Computed values

crystal	space group	case	measured	method	remark	result
Li7AgO4	P-43m	-	-	MACE-MPA-0 (machine-learned potential)	doubtful: the cell and its end members may not have kept one structure	enthalpy of mixing ΔH_mix from the Fm-3m end members Li2O and Ag2O 73.56 meV per atom
Cs2LiScCl6	Fm-3m	at 1 GPa	Cs2LiScCl6 (R-3m) at ambient pressure: volume = 27.66 Å³/atom (diffraction)	TPSS	-	V/N 26.6 Å3/atom
AgCd2InS4	I-42m	-4.5% biaxial strain in the (001) plane, other dimensions held	-	HSE	-	calculated E_g^dir 1.954 eV; elastic strain energy 43.33 meV per atom; mean in-plane stress σ_∥ (positive = tensile) -6.783 GPa
BaSr2Sc4O9	R-3m	-	-	GGA-PBEsol	-	V/N 13.8 Å3/atom
RbSnP	P3m1	-	-	GGA-PBEsol	-	CBM effective mass 0.13 m₀
K2Li4BiSb	Pmm2	-	-	HSE	-	calculated E_gap 1.09 eV
Cu2ZnGeTe4	I-42m	-4.5% uniaxial strain along [110]	-	MACE-MPA-0 (machine-learned potential)	-	V/N 27.9 Å3/atom
SrPbHf2O6	Imm2	-	-	HSE	-	mass density 8.990 g cm⁻³; average nearest-neighbor distance ⟨d_NN⟩ 2.170 Å; lattice constant a 5.810 Å; b-axis lattice constant 8.145 Å; unit-cell edge length c 5.838 Å; average distance from the Sr site to its 12 nearest neighbors 2.912 Å
Nb2WTaC4	Cm	-	-	GGA-PBEsol	-	θ_D from the mean sound velocity 565.2 K
CsRbLi2S2	P4mm	-	-	HSE	-	calculated E_gap 3.67 eV
Sc2PBi	P6_3/mmc	at 1.5 GPa	-	GGA-PBEsol	-	V/N 21.3 Å3/atom
Ir2ZnSi	P4/mmm	-	-	HSE	-	bulk elastic modulus 234 GPa
ordered AlSb0.75As0.25	R-3m	at 6 GPa	-	LDA	without LO-TO splitting	highest-frequency Γ mode without LO–TO splitting 313 1/cm
TiNb2Mn3	P4/mmm	-	-	PET-OMat-S (machine-learned potential)	-	frequency of the lowest Γ-point optical mode (negative values denote imaginary frequencies) 95.19 1/cm
Cs2Li4Br5Cl	I-42m	+3.6% shear strain between [100] and [001]	-	CAM-B3LYP	-	calculated E_g^dir 8.838 eV
CdSnPAs	I2_12_12_1	-	-	r²SCAN	-	transverse sound velocity v_t of the polycrystalline aggregate 2.348 km/s; θ_D from the mean sound velocity 260.4 K
Nb3Rh	Pm-3n	+2% biaxial strain in the (111) plane, other dimensions held	-	r²SCAN	-	average nearest-neighbor distance ⟨d_NN⟩ 2.681 Å; minimum first-shell distance around Rh 2.898 Å; maximum distance from Rh to its first-shell neighbors 2.934 Å
Sn2PtS3Se3	P3m1	-	-	SevenNet-l3i5+D3(BJ) (machine-learned potential)	-	formation energy per atom -0.43 eV atom⁻¹
ZrAgGa2	P4/mmm	at 1.5 GPa	-	r²SCAN+SOC	-	DOS within ~0.2 eV of E_F 0.329 states/eV per atom; mean carrier speed at the Fermi energy 6.806 10⁵ m/s
SnCdHgZnS4	Pm	-	-	BEEF-vdW	doubtful	hole effective mass (harmonic mean over directions) 0.973 m₀
Mg3SSe2	Immm	+1% biaxial strain in the (001) plane	-	SOGGA11	-	elastic strain energy 1.594 meV per atom; mean in-plane stress σ_∥ (positive = tensile) 1.407 GPa
Pt3RhCu2Al6	I4mm	-	-	N12	-	DOS within ~0.4 eV of E_F 0.342 states/eV per atom
Li2Ba2ZrSeS4	C2/m	-	-	r²SCAN	doubtful	hole effective mass (harmonic mean over directions) 1.013 m₀
BaBi2S4	R-3m	-	-	mBEEF	doubtful: it includes the strain energy of another functional's geometry	formation energy per atom -0.85 eV atom⁻¹
TlMgRhI6	P312	-	-	PET-MAD-S 1.6 (machine-learned potential)	-	bulk elastic modulus 13 GPa
YFe2Ga2C	P4/mmm	-3% biaxial strain in the (001) plane	-	HSE	-	DOS within ~0.2 eV of E_F 0.290 states/eV per atom; elastic strain energy 34.66 meV per atom; mean in-plane stress σ_∥ (positive = tensile) -14.50 GPa
AuAt	F-43m	-	-	LAK	-	formation energy per atom -0.26 eV atom⁻¹
SrAs2Sc2O7	R32	-	-	GGA-PBEsol	-	θ_D from the mean sound velocity 246.9 K
PdNiO2	R-3m	-	-	r²SCAN	-	formation energy per atom -0.83 eV atom⁻¹
TiSTe	P-6m2	on the lattice of MoSTe	-	rVV10	doubtful	spin polarization P close to the Fermi level 19.04 %; largest local spin magnetic moment μ_spin 0.161 μB
LiSr2AgO4	P4/mmm	-	-	MACE-MPA-0+D3(BJ) (machine-learned potential)	-	bulk elastic modulus 86 GPa
RbNaSb2S4	C2	-	-	GGA-PBEsol	-	bulk elastic modulus 18 GPa